First-principles data

NaOs2P2 (space group I4/mmm) was studied in DFT (r2SCAN), where its computed band gap equals 0.00 eV.

Sb3AsO6 (space group No. 2) was studied in hybrid DFT (HSE06), where its computed band gap equals 4.02 eV.

ordered K0.5Na0.5BO2 (space group No. 146) was studied in hybrid DFT (HSE06), where its computed band gap equals 6.01 eV.

NbTe2 (space group P63/mmc) was studied in DFT (r2SCAN), where its computed band gap equals 0.00 eV. In the lab, NbTe2 (C2/m) shows a band gap of 0 eV (a metal, no gap).

Within hybrid DFT (HSE06), Li3Ca2MgAs3 (space group No. 160) is found to have a computed band gap of 1.88 eV.

Within hybrid DFT (HSE06), CdAlSiAs3 (space group No. 20) is found to have a computed band gap of 1.87 eV.

Within an optimally tuned hybrid with spin-orbit coupling, Li4ZnAs2 (space group No. 160) is found to have a computed band gap of 1.47 eV.

Within hybrid DFT (HSE06), Hf2NbHS6 (space group R3m) is found to have a computed band gap of 1.54 eV.